{"formula": "MoVS2Se2", "sg": "P-6m2, hexagonal", "xc": "BEEF-vdW", "remark": "doubtful: it relaxed to a cell whose proportions differ from the given one's by over 8%", "electronic density of states near the Fermi level (within about 0.2 eV) [states/eV per atom]": 0.352, "degree of spin polarisation around EF [%]": -53.39, "largest single-site spin moment (m_max) [μ_B]": 0.921}
{"formula": "YSnSb2", "sg": "P4/mmm, tetragonal", "xc": "AM05", "electronic density of states near the Fermi level (within about 0.4 eV) [states/eV per atom]": 0.508}
{"formula": "TiRhAg2", "sg": "I4/mmm, tetragonal", "xc": "HSE06", "electronic density of states near the Fermi level (within about 0.2 eV) [states/eV per atom]": 0.313, "average vF [10⁵ m/s]": 5.232}
{"formula": "VWPt2", "sg": "C2/m", "xc": "r2SCAN", "electronic density of states near the Fermi level (within about 0.4 eV) [states/eV per atom]": 0.713}
{"formula": "LaPdGe", "sg": "I4_1md, tetragonal", "xc": "HSE06", "electronic density of states near the Fermi level (within about 0.2 eV) [states/eV per atom]": 0.464}
{"formula": "Hf3C2O", "sg": "P-3m1, trigonal", "xc": "PBEsol", "formation energy [eV/atom]": -1.57}
{"formula": "Pt7Ni", "sg": "Fm-3m", "xc": "PET-OMat-S (machine-learned potential)", "volume [Å^3/atom]": 15.1}
{"formula": "WIr3O8", "sg": "R-3", "xc": "PBEsol", "electronic density of states near the Fermi level (within about 0.4 eV) [states/eV per atom]": 0.328, "G_Hill [GPa]": 148.8, "isotropic Young's modulus in the Voigt–Reuss–Hill (VRH) scheme [GPa]": 387.1, "elastic stiffness coefficient c11 [GPa]": 538.1, "elastic stiffness coefficient c12 [GPa]": 203.4, "elastic stiffness coefficient c13 [GPa]": 243.4}
{"formula": "ilmenite nickel titanate", "sg": "R-3, rhombohedral", "xc": "HSE06", "remark": "not the ground state; without LO-TO splitting", "highest optical phonon frequency at Γ [cm-1]": 724, "measured": "highest zone-centre phonon 705 cm⁻¹ (powder, Raman spectroscopy)"}
{"formula": "Sr3CaMg2Se6", "sg": "C2, monoclinic", "xc": "r2SCAN", "mean separation ⟨d⟩ between calcium and its 6 closest neighbors [Å]": 2.983, "mean separation ⟨d⟩ between strontium and its 6 closest neighbors [Å]": 3.064}
{"formula": "CdSnS2", "sg": "C2/m, monoclinic", "case": "+1.2% biaxial strain parallel to (001)", "xc": "r2SCAN", "volume [Å^3/atom]": 22.7}
{"formula": "Sc2GaN3", "sg": "P-3m1", "xc": "PBEsol", "elastic Debye temperature θD [K]": 709.9}
{"formula": "MgTlO6I", "sg": "P312, trigonal", "case": "pressure: 16 GPa", "xc": "r2SCAN", "remark": "without LO-TO splitting", "highest optical phonon frequency at Γ [cm-1]": 786}
{"formula": "KCu3Se2", "sg": "P-3m1, trigonal", "xc": "LDA", "calculated band gap [eV]": 0.84}
{"formula": "Ga2SeS", "sg": "P3m1, trigonal", "case": "under uniaxial strain of +1.5% in the [1-100] direction, other dimensions fixed", "xc": "r²SCAN+D3(BJ)", "calculated lowest direct bandgap [eV]": 1.630}
{"formula": "Mg6TeS5", "sg": "Cm, monoclinic", "xc": "PET-OMat-S+D3(BJ) (machine-learned potential)", "volume [Å^3/atom]": 24.3}
{"formula": "LiRuP2O6", "sg": "R3, rhombohedral", "xc": "r2SCAN", "largest single-site spin moment (m_max) [μ_B]": 0.659}
{"formula": "ZrSc2Al9", "sg": "P-3m1, trigonal", "xc": "HSE06", "remark": "doubtful: it includes the strain energy of another functional's geometry", "formation energy [eV/atom]": -0.51}
{"formula": "Pt5Ag", "sg": "P4/mmm", "xc": "HSE12", "remark": "without LO-TO splitting", "highest optical phonon frequency at Γ [cm-1]": 194}
{"formula": "MgPbSnS3", "sg": "P3m1, trigonal", "xc": "EV93", "directionally averaged hole effective mass (harmonic mean) [m0]": 0.265}
{"formula": "Sn5SSe3Te", "sg": "R3m, rhombohedral", "case": "+0.75% strain applied along the [0001] axis", "xc": "r2SCAN", "min. optical phonon freq. at Γ (imag. as negative) [cm-1]": 30.60}
{"formula": "ZrAuAl", "sg": "P6_3/mmc, hexagonal", "case": "+1.5% strain applied along the [11-20] axis", "xc": "LAK", "electronic density of states near the Fermi level (within about 0.2 eV) [states/eV per atom]": 0.726}
{"formula": "LiLaS2", "sg": "R3m, rhombohedral", "xc": "PET-MAD-S 1.6 (machine-learned potential)", "formation energy [eV/atom]": -2.03}
{"formula": "GdGa3O6", "sg": "R3, rhombohedral", "case": "+2.4% strain applied along the [0001] axis", "xc": "r2SCAN", "largest single-site spin moment (m_max) [μ_B]": 6.899, "E(ε) − E(0) [meV per atom]": 4.074, "longitudinal stress in uniaxial tension (+) or compression (−) [GPa]": 5.052}
{"formula": "cubic SrF2", "sg": "Fm-3m", "case": "started as Pnma", "xc": "r2SCAN", "remark": "doubtful: a label or description may not fit the structure that was computed", "density [g/cm³]": 4.297, "mean nearest-neighbor separation [Å]": 2.507, "cell length a [Å]": 5.791, "shortest Sr nearest-neighbor distance [Å]": 2.507, "measured": "density 4.21 g/cm³, a = 5.8 Å"}
{"formula": "GeMo2SiSb2", "sg": "P-4m2, tetragonal", "xc": "PBEsol", "formation energy [eV/atom]": -0.11}
{"formula": "MgHgS2", "sg": "P3m1, trigonal", "xc": "PET-OMAD-S (machine-learned potential)", "G_Hill [GPa]": 14.40, "isotropic Young's modulus in the Voigt–Reuss–Hill (VRH) scheme [GPa]": 39.84, "elastic stiffness coefficient c11 [GPa]": 78.40, "elastic stiffness coefficient c12 [GPa]": 51.55, "elastic stiffness coefficient c13 [GPa]": 42.58, "elastic stiffness coefficient c33 [GPa]": 82.16}
{"formula": "Mg2Zn5O7", "sg": "R3m", "xc": "r2SCAN", "volume [Å^3/atom]": 11.8}
{"formula": "Sn3GeO8", "sg": "C2/m", "xc": "rigid-ion Morse (force field)", "volume [Å^3/atom]": 11.3}
{"formula": "Ba4N2HBr", "sg": "R-3m, rhombohedral", "case": "+1.5% biaxial strain parallel to (0001)", "xc": "PBEsol", "min. optical phonon freq. at Γ (imag. as negative) [cm-1]": 21.35}
{"formula": "MgCdHg2Se4", "sg": "Pm, monoclinic", "xc": "r²SCAN+D3(BJ)-ATM", "formation energy [eV/atom]": -0.66}
{"formula": "Hf2ZrTi6CN2", "sg": "Cm, monoclinic", "xc": "HSE06", "volume [Å^3/atom]": 15.1}